Computed values

Crystal, Space group, Functional, Mean atomic volume [Å^3/atom], observed
PbThMo10Re2Se6S10, P-1, r2SCAN, 19.6, -
AlB2-type BaGa2, P6/mmm, r²SCAN+rVV10, 28.4, -
Ti(NH3)2(CH4)F4·H2O, P1, r²SCAN+rVV10, 9.0, -
Ba4ZrN4, P-1, r2SCAN, 22.6, -
NH4LiZnBr4, Pna2_1, r2SCAN, 21.6, -
In4Se3S, P6_3mc, r²SCAN+rVV10, 28.7, -
TlInF6, Pmn2_1, r2SCAN, 12.0, -
Heusler Ru2TiSn, -, r2SCAN, 15.3, -
Li2NiPdO4, P2/m, r²SCAN+U, 9.2, -
RuRh2Si4, I4_1/a, r2SCAN, 14.3, -
La2YWO3N3, P21, r2SCAN, 14.2, -
KLiBaMgP2, Pmma, r2SCAN, 26.0, -
TaOBr2, C2/m, r²SCAN+D4, 23.1, -
Sc2CO, Fd-3m, HSE06, 11.9, -
γ-SnF2, P41212, r²SCAN+rVV10, 17.4, SnF2 (P212121): volume 18.11 Å³/atom (diffraction)
Bi2Al4O9, Pbam, r²SCAN+rVV10, 11.8, volume 11.87 Å³/atom (diffraction)
BaLaAg2O4, P4/mmm, r2SCAN, 16.0, -
BeTa2O6, P4_2/mnm, r2SCAN, 10.4, -
VOF, P21/m, r²SCAN+U+rVV10, 10.0, -
Ba3PtS2, I4/mmm, r2SCAN, 33.0, -
GaGe2P, I-42d, r2SCAN, 21.7, -
NaPO2F2, C2/c, r²SCAN+rVV10, 13.0, -
Pd2AgSi3Sb2P6, I-42m, PBEsol, 18.6, -
Zn2AlPSe2, Cmc21, r²SCAN+rVV10, 21.7, -
Au2Cr3Hf4Si3O24, P1, r2SCAN, 15.5, -
LiTi4C3ON, R3m, r2SCAN, 9.9, -
Mo3SBr3, R-3, r2SCAN, 25.3, -
K2OsO2F4, I4/mmm, r²SCAN+rVV10, 15.3, -
MgAl2SnP4, I-4, r2SCAN, 22.6, -
ReBO4, I4_1/amd, r2SCAN, 8.8, -
MnZrF6·5H2O, C2, r²SCAN+U+rVV10, 9.2, -
strontium tantalum oxynitride, Cc, r²SCANh, 13.1, -